Computed values

Compound; Space group; Case; experimental value; Theory; Remark; Result
Rb2Mn3O4; P-1, no. 2; -; -; HSEsol; not the ground state; "calculated largest gap near EF 1.276 eV; calculated energy separation between the highest filled and lowest empty states 1.276 eV; largest atomic spin magnetic moment 4.222 μB"
Cr3AgO8; P-1, no. 2; -; -; HSE12; -; "calculated largest gap near EF 2.533 eV; calculated energy separation between the highest filled and lowest empty states 2.533 eV; largest atomic spin magnetic moment 2.538 μB"
YInO3; P63cm; W substituting for Y (site 2 of 2), 1 in 6; undoped YInO3 (P63cm): band gap = 3.8 eV (powder, diffuse reflectance edge); DSH; -; "calculated largest gap near EF 2.822 eV; calculated energy separation between the highest filled and lowest empty states 0.000 eV"
2H beta-GaSe; -; boron dopant on a selenium site, 1 of 16 replaced; undoped GaSe (P63/mmc): band gap = 2.0 eV; r2SCAN+D3(BJ); doubtful: the moment doesn't fit the electron count, so bands are partly filled on this k-mesh; "calculated largest gap near EF 0.916 eV; calculated energy separation between the highest filled and lowest empty states 0.000 eV"
Rb2AgCuBr4Cl2; I4/mmm, no. 139; oxygen dopant on a chlorine site, 1 of 8 replaced; -; r2SCANh; doubtful; "calculated largest gap near EF 0.259 eV; total magnetic moment per cell 1 μB"
Ba3SiO5; I4/mcm; Ni substituting for Si, 1 in 4; -; DSH; doubtful: the run may have ended in a false, metastable or unconverged electronic or spin state; "calculated largest gap near EF 4.356 eV; calculated energy separation between the highest filled and lowest empty states 0.000 eV; largest atomic spin magnetic moment 2.328 μB"
Cs2NiCl5; I4mm; neutral Cs vacancy, 32-atom cell; -; r2SCAN+rVV10; -; "calculated largest gap near EF 0.822 eV; calculated energy separation between the highest filled and lowest empty states 0.000 eV"
CsNaMg2Sb2; P4mm, no. 99; -; -; DFT-PBEsol; -; "calculated largest gap near EF 0.851 eV; calculated energy separation between the highest filled and lowest empty states 0.851 eV"
ZnO; R3m, no. 160; neutral zinc vacancy (site 2 of 3), 24-site supercell; undoped ZnO (phase not stated): band gap = 3.37 eV (bulk literature value); DSH; doubtful; calculated largest gap near EF 1.550 eV
Na2PbMnCl6; R3, no. 146; sulfur dopant on a chlorine site (site 1 of 2), 1 of 24 replaced; -; DD-PBE0; -; "calculated largest gap near EF 2.591 eV; calculated energy separation between the highest filled and lowest empty states 2.107 eV; total magnetic moment per cell 19 μB; largest atomic spin magnetic moment 4.584 μB"
MgSnPAs; I2_12_12_1, no. 24; indium dopant on a magnesium site, 1 of 10 replaced; -; DFT (r2SCAN); -; "calculated largest gap near EF 1.169 eV; calculated energy separation between the highest filled and lowest empty states 0.000 eV"
defect stannite ZnGa2Se4; -; neutral gallium vacancy, 35-site supercell; undoped ZnGa2Se4 (defective stannite, I-42m): band gap = 2.32 eV (single crystal, 298 K, optical absorption); PBE0-1/3; doubtful; calculated largest gap near EF 1.268 eV